{"formula": "ScGaO₃", "sg": "P6₃/mmc", "xc": "DFT-PBEsol", "mean atomic volume [A^3/atom]": 11}
{"formula": "Mg5HfAu6", "sg": "C2/m", "xc": "MACE-MPA-0 (machine-learned potential)", "mean atomic volume [A^3/atom]": 18}
{"formula": "Ti₄W", "sg": "P2₁/m", "xc": "EAM (force field)", "mean atomic volume [A^3/atom]": 17}
{"formula": "Co₃Si", "sg": "Pmmn", "xc": "DFT-PBEsol", "mean atomic volume [A^3/atom]": 10}
{"formula": "Hf2MoWO10", "sg": "Pm", "xc": "SCAN", "mean atomic volume [A^3/atom]": 13}
{"formula": "Sc₄TiAs₅", "sg": "I4/m", "xc": "PET-OMat-S (machine-learned potential)", "mean atomic volume [A^3/atom]": 20}
{"formula": "HfZr₅FeNi", "sg": "Fmm2", "xc": "PET-OMat-S (machine-learned potential)", "mean atomic volume [A^3/atom]": 19}
{"formula": "LaPtGa2Al4", "sg": "P4/mmm", "xc": "hybrid DFT (HSE06)", "mean atomic volume [A^3/atom]": 19}
{"formula": "thortveitite (Sc2Si2O7)", "sg": "C2/m", "xc": "DFT-PBEsol", "mean atomic volume [A^3/atom]": 12, "measured": "volume 11.47 Å³/atom (diffraction)"}
{"formula": "rock-salt InAs", "sg": "Fm-3m", "xc": "DFT (LDA)", "mean atomic volume [A^3/atom]": 22, "measured": "InAs (F-43m): volume 27.79 Å³/atom (diffraction)"}
{"formula": "Cd₂Zn₈Se₇STe₂", "sg": "C2", "xc": "DFT-PBEsol", "mean atomic volume [A^3/atom]": 24}
{"formula": "Fe₆Pt₅Ni", "sg": "Immm", "xc": "DFT-PBEsol", "mean atomic volume [A^3/atom]": 13}